Computed values

At the DFT (PBEsol) level, thortveitite (Sc2Si2O7) (C2/m) (-1% biaxial strain in the (001) plane) shows an average volume per atom of 11.4 Å³/atom. Experimentally, unstrained Sc2Si2O7 (C2/m) has a volume of 11.47 Å³/atom (diffraction).
At the PET-OMat-S (machine-learned potential) level, ordered Sc₀.₁₂₅In₀.₈₇₅N (No. 12) (-1% strain applied along the [001] axis) shows an average volume per atom of 12.8 Å³/atom.
According to DFT (PBE), MnVSb₂ (No. 164) has an average volume per atom of 20.2 Å³/atom.
According to PET-OMAD-S+D3(BJ) (machine-learned potential), ordered PbZr₀.₅Ti₀.₅O₃ (No. 99) has an average volume per atom of 13.1 Å³/atom.
At the DFT (PBE) level, Ba₂CuTlO₅ (No. 123) shows an average volume per atom of 16.0 Å³/atom. Measurements on Ba2CuTlO5 (P4/mmm) find a volume of 15.71 Å³/atom (diffraction).
At the DFT (r2SCAN) level, InGa₂BN₄ (No. 156) shows an average volume per atom of 11.0 Å³/atom.
At the DFT (PBEsol) level, Co₂NiPtGe₂Si₂ (No. 25) shows an average volume per atom of 12.6 Å³/atom.
At the PET-OMAD-S (machine-learned potential) level, ordered Sn₁.₅Ge₁.₅N₄ (No. 5) (+1% strain applied along the [100] axis) shows an average volume per atom of 13.0 Å³/atom.
At the PBE+U level, Na₂Li₂CrO₄ (No. 63) shows an average volume per atom of 11.9 Å³/atom.
At the rigid-ion Morse (force field) level, ilmenite-type MnSnO₃ (-0.75% strain applied along the [11̄00] axis) shows an average volume per atom of 12.1 Å³/atom. As measured, unstrained MnSnO3 (R-3) has a volume of 12.02 Å³/atom (diffraction).
According to DFT (PBEsol), Hf₂ZrSiO₈ (No. 119) has an average volume per atom of 11.9 Å³/atom.
At the PET-OMat-S (machine-learned potential) level, GaB5P3As3 (P3m1) shows an average volume per atom of 14.1 Å³/atom.
According to DFT (r2SCAN), PbCdS₂ (No. 156) has an average volume per atom of 30.0 Å³/atom.
At the DFT (r2SCAN) level, ordered Si₀.₅Sn₀.₅ (No. 160) shows an average volume per atom of 27.1 Å³/atom.
According to PET-OMat-S (machine-learned potential), SiO₂ (No. 181) (+1.5% strain applied along the [11̄00] axis) has an average volume per atom of 14.1 Å³/atom. Measurements on unstrained SiO2 (P6222) find a volume of 13.23 Å³/atom (diffraction).
According to DFT (PBE), ordered Sc₀.₅In₀.₅N (No. 166) (+1% biaxial strain parallel to (0001)) has an average volume per atom of 12.5 Å³/atom.
According to DFT (PBEsol), RuNi₂Si₆ (No. 164) (+1.6% biaxial strain parallel to (0001)) has an average volume per atom of 13.9 Å³/atom.
According to DFT (PBEsol), HfTa (No. 164) has an average volume per atom of 19.6 Å³/atom.
According to DFT (PBE), AgTaO3 (Cmcm) has an average volume per atom of 17.8 Å³/atom. Experimentally, AgTaO3 (R3c) has a volume of 12.10 Å³/atom (diffraction).
At the PET-MAD-S 1.6 (machine-learned potential) level, ordered Mg₀.₂Zn₀.₈S₀.₆Se₀.₄ (No. 160) (+1.2% strain applied along the [11̄00] axis) shows an average volume per atom of 21.6 Å³/atom.
At the DFT-LDA level, MgCdHg3ZnTe6 (P1) (+3.6% uniaxial strain along [010]) shows an average volume per atom of 32.5 Å³/atom.
At the PET-OMat-S (machine-learned potential) level, HfZr₂NbO₈ (No. 25) (+2.4% biaxial strain parallel to (001)) shows an average volume per atom of 11.8 Å³/atom.
At the MACE-MPA-0+D3(BJ) (machine-learned potential) level, SnPtS₂Se₂ (No. 10) shows an average volume per atom of 22.0 Å³/atom.
According to DFT (PBEsol), CsCl-type RuSi (Pm-3m) (+3% biaxial strain in the (110) plane) has an average volume per atom of 12.7 Å³/atom.
According to GFN1-xTB (tight binding), ordered Ge₀.₃Si₀.₇ (No. 44) (P = 6 GPa) has an average volume per atom of 21.3 Å³/atom.
According to GFN1-xTB (tight binding), ordered Ga₀.₈Al₀.₂P₀.₄As₀.₆ (No. 160) (+0.5% biaxial strain parallel to (0001)) has an average volume per atom of 23.2 Å³/atom.
At the PET-OMat-S (machine-learned potential) level, TiW₄ (No. 69) (+1.6% biaxial strain parallel to (001)) shows an average volume per atom of 16.5 Å³/atom.
According to DFT (PBEsol), Pb2BiNbO6 (Amm2) has an average volume per atom of 16.8 Å³/atom.
At the MACE-MPA-0 (machine-learned potential) level, MoIr (R-3m) shows an average volume per atom of 15.0 Å³/atom. In the lab, MoIr (Pmma) shows a volume of 14.64 Å³/atom (diffraction).
According to DFT (PBEsol), BaCuHfO₄ (No. 107) has an average volume per atom of 13.1 Å³/atom.
At the DFT (r2SCAN) level, ordered CaTi₀.₅Zr₀.₅O₃ (No. 123) shows an average volume per atom of 12.7 Å³/atom.
According to GFN1-xTB (tight binding), hcp Sn has an average volume per atom of 20.1 Å³/atom. Experiment gives Sn (I41/amd) a volume of 27.06 Å³/atom (298 K, diffraction).